With HISS+SOC, we obtain for Ge2 P3 Sb1 Zn2 (C2) a theoretical Eg^dir of 1.703 eV and a directionally averaged hole effective mass (harmonic mean) of 0.199 m_e. With HSE06, we obtain for Bi2 S1 Sn2 Te4 (R3m) a theoretical Eg^dir of 0.627 eV. Calculations on B1 BaTe with GW (G₀W₀@PBE) yield a theoretical Eg^dir of 2.914 eV. With PBEsol, we obtain for Ca6 S5 Se1 (P6̄2m) a theoretical Eg^dir of 2.550 eV. With HSE06, we obtain for Cu1 Sc1 Te2 (R3m) a theoretical Eg^dir of 1.418 eV. Calculations on InGaZnO4 (R3m) (at 4 GPa) with PBEsol yield a theoretical Eg^dir of 1.296 eV. In experiments on InGaZnO4 (R-3m) at ambient pressure, the band gap is 3.27 eV (powder, optical gap). With HSE06, we obtain for Al3GaSb2Bi2 (Fmm2) (-3% uniaxial strain along [010]) a theoretical Eg^dir of 0.663 eV, an E_strained − E_unstrained of 7.133 meV/atom and a σ (uniaxial, tension positive) of -2.523 GPa. With RS-DDH, we obtain for CuPt-type InAlP₂ (at p = 3 GPa) a theoretical Eg^dir of 2.493 eV. In the lab, In0.5Al0.5P (zincblende random alloy, F-43m) shows a smallest direct gap of 2.6 eV (film, low-temperature optical absorption). With HSE06, we obtain for 15R-ZnS (R3m) ((0001)-plane biaxial strain: +1.6%, cell clamped out of plane) a theoretical Eg^dir of 3.305 eV. In the lab, unstrained ZnS (zincblende, F-43m) shows a band gap of 3.66 eV (300 K). Calculations on F6 Si1 Sr1 (Fm3̄m) with DSH+SOC yield a theoretical Eg^dir of 14.39 eV. Calculations on Bi1 Sb1 Te5 (Cm) with GW (G₀W₀@PBEsol) yield a theoretical Eg^dir of 0.685 eV. Calculations on La1 O6 Pb1 Sb1 (P312) (in the LaSnSbO₆ lattice) with DD-r²SCANH yield a theoretical Eg^dir of 5.215 eV. With N12-SX, we obtain for As1 In1 Te1 Zn1 (R3m) a theoretical Eg^dir of 0.975 eV. Calculations on Al1 As1 In1 Sb1 (Pmm2) with B3LYP yield a theoretical Eg^dir of 0.828 eV. With PBEsol, we obtain for Ca1 Cd2 Te4 Zn1 (R3m) a theoretical Eg^dir of 0.760 eV. Calculations on S2 Sn1 Sr1 (Pm) (in the SrGeS₂ lattice) with ωB97X yield a theoretical Eg^dir of 4.948 eV. With r²SCAN+D3(BJ), we obtain for In1 S1 (P6̄m2) (in the InSe lattice) a theoretical Eg^dir of 0.878 eV. When unstrained In1 S1 (β, orthorhombic) is measured, the smallest direct gap is 2.58 eV. Calculations on Au1 I2 Rb3 (Immm) with LAK yield a theoretical Eg^dir of 3.722 eV. Calculations on Hf1 Se3 Sr1 (P1̄) (in the BaHfSe₃ lattice) with r2SCAN yield a theoretical Eg^dir of 0.806 eV. Calculations on zinc-blende SrO (F4̄3m) with TASK yield a theoretical Eg^dir of 5.802 eV. Measurements on SrO (phase not stated) find a smallest direct gap of 5.79 eV (2 K, at X). Calculations on Mg5 S1 Se4 (I4/mmm) ((001)-plane biaxial strain: +1.5%, cell clamped out of plane) with evGW@r²SCAN yield a theoretical Eg^dir of 3.584 eV. Calculations on C1 Cd1 N2 (R3̄m) (+0.5% biaxial strain parallel to (0001)) with TASK yield a theoretical Eg^dir of 4.086 eV. Calculations on Ba1 Hf1 Li2 O4 (I4̄2m) with DD-RSH-CAM yield a theoretical Eg^dir of 7.350 eV. Calculations on Ca4 S1 Se7 Si2 (Pm) with r²SCAN+D4 yield a theoretical Eg^dir of 2.855 eV.